| crystal | space group | system | method | remark | result | expt. |
|---|---|---|---|---|---|---|
| AgNb₄Ru₅ | C2/m | - | r²SCAN | - | elastic Debye temperature 373.6 K | - |
| Pd₆Ta₇ | R3̄m | same cell size and shape as Ta₇Ag₆ | GGA-PBEsol | - | density of states within about 0.4 eV of the Fermi level 0.918 states/eV per atom | - |
| CsPbSb | P6₃mc | - | GGA-PBEsol | - | energy of formation -0.31 eV/atom | - |
| Ge₄MnS₅ | I4 | - | r²SCAN | not the ground state | hole mass (harmonic mean over directions) 0.430 m_e; elastic constant C11 69.59 GPa; elastic constant C12 3.50 GPa; elastic constant C13 -6.33 GPa; elastic constant C33 75.95 GPa; elastic constant C44 -33.28 GPa | - |
| stillwellite-type lead borophosphate | - | - | GGA-PBEsol | - | median energy of the optical transitions 8.893 eV | - |
| AlBiCl₆ | R3̄ | - | LDA | - | volume 22.7 Å³/atom | AlBiCl6 (P21/c): volume = 29.79 Å³/atom (diffraction) |
| ScNbO4 | Cmmm | +0.8% uniaxial strain along [100] | G0W0+BSE | - | binding energy of the lowest direct exciton 0.578 eV; refractive index at 589 nm with excitons 2.384 | - |
| Mg₂SSe₅Zn₄ | Cm | - | PET-MAD-S 1.6 (machine-learned potential) | - | lowest optical phonon at the zone centre (negative if imaginary) 56.55 cm⁻¹ | - |
| Au3Mg4 | I4/mmm | +2.4% biaxial strain in the (110) plane | HSE | - | theoretical band gap 0.00 eV | - |
| In₃SrZn | I4mm | - | HSE | - | volume 26.3 Å³/atom | - |
| Li₂MgS₄Ti | I4̄2m | - | GGA-PBEsol | - | lowest optical phonon at the zone centre (negative if imaginary) 102.9 cm⁻¹; mean electronic relative permittivity 4.824; long-wavelength refractive index (mean over directions) 2.196; birefringence (extraordinary less ordinary index) -0.069 | - |
| Cd2Hg2S3Se | Pm | -2.25% biaxial strain in the (010) plane | Stillinger-Weber (force field) | - | volume 25.0 Å³/atom | - |
| Fe₃B (triiron boride) | I4̄2m | -3.6% isotropic strain within the (100) plane | HSE | - | net moment 2.03 μB/atom | - |
| As₄In₈N₃P | P3m1 | - | PET-OMAD-S (machine-learned potential) | without LO-TO splitting | top optical phonon 498 cm-1 | - |
| BaO₆RhSb | P3̄1c | - | MACE-MPA-0 (machine-learned potential) | without LO-TO splitting | top optical phonon 596 cm-1 | - |
| Ni₅Pd | P4/mmm | - | HSE | - | density of states within about 0.2 eV of the Fermi level 0.444 states/eV per atom; spin polarisation near the Fermi level -53.52 %; largest spin moment on one atom 1.093 μB | - |